Calculated properties

At the GFN1-xTB (tight binding) level, PtS2 [P-3m1] (remark: without LO-TO splitting) shows a maximum zone-center phonon frequency (no LO-TO splitting) of 255 1/cm. As measured, PtS2 (P-3m1) has a highest zone-centre phonon of 343 cm⁻¹ (film, Raman).
According to PET-OMAD-S (machine-learned potential), CdZn [P-6m2] (remark: doubtful: it relaxed to a cell whose proportions differ from the given one's by over 8%; without LO-TO splitting) has a maximum zone-center phonon frequency (no LO-TO splitting) of 187 1/cm.
At the PBE level, trigonal CsTlCl₂ [P3̄m1] (remark: without LO-TO splitting) shows a maximum zone-center phonon frequency (no LO-TO splitting) of 140 1/cm.
According to PBEsol, a sheet of ReSSe (remark: without LO-TO splitting) has a maximum zone-center phonon frequency (no LO-TO splitting) of 379 1/cm.